Computed values

r²SCAN+D3(BJ) predicts that ScAlN$_{2}$ (No. 6) has a calculated max. energy gap near E$_{F}$ of 3.536 eV and a calculated E$_{LUMO}$ − E$_{HOMO}$ of 3.536 eV.
HSE06+D3 predicts that a two-dimensional (2D) nanosheet of PbMnBr$_{4}$ (No. 10) (number of layers: 3) has a largest local magnetic moment (spin contribution) of 4.581 μB.
rev-vdW-DF2 predicts that the point defect Sb$_\text{Te}$ (site 3 of 3) in Hf$_{4}$S$_{5}$Te$_{3}$ (No. 6) (substituted fraction x = 1/6) (remark: doubtful: it includes the strain energy of another functional's geometry) has a substitution energy of 1.45 eV.
HISS gives TaTi$_{2}$Fe (No. 40) a calculated electronic band gap of 0.00 eV.
HISS gives the (101) surface of α-TeO2 (P41212) (12.2 Å film) a calculated minimum direct band gap of 4.320 eV. Measurements on bulk TeO2 (alpha-TeO2 (paratellurite), P41212) find a smallest direct gap of 3.79 eV (powder, diffuse reflectance spectroscopy).
r²SCAN+SOC predicts that Zr$_{2}$AuB$_{2}$ (1 1 0) (No. 65) (slab thickness = 9.1 Å) has a calculated electronic band gap of 0.00 eV.
PET-OMat-S (machine-learned potential) gives Mg$_{13}$Mn (No. 12) (remark: not the ground state) an average volume per atom of 22.2 Å^3/atom.
PBEsol gives the point defect Be$_\text{Pt}$ in Pt (No. 139) (substituted fraction x = 1/36) a substitution energy of -1.19 eV.
HSEsol predicts that RhCoPt$_{2}$ (No. 166) has an electronic density of states near the Fermi level (within about 0.2 eV) of 0.590 states/eV per atom and a largest local magnetic moment (spin contribution) of 2.288 μB.
GAM predicts that Au substituting for Cu in stannite Cu2HgSiTe4 (I-42m) (1 in 8) has a substitution energy of 0.01 eV.
PBEsol gives the point defect Ni$_\text{V}$ in α-Sr$_{2}$VO$_{4}$ (substituted fraction x = 1/5) an electronic density of states near the Fermi level (within about 0.4 eV) of 0.257 states/eV per atom, a near-E$_{F}$ spin polarization of 55.54 %, a total magnetization of the cell of 3.992 μB and a largest local magnetic moment (spin contribution) of 1.523 μB.
TM gives the neutral point defect Al$_\text{Nb}$ in TiAlNb$_{2}$C$_{4}$ (No. 2) (32-atom supercell) an electronic density of states near the Fermi level (within about 0.4 eV) of 0.205 states/eV per atom.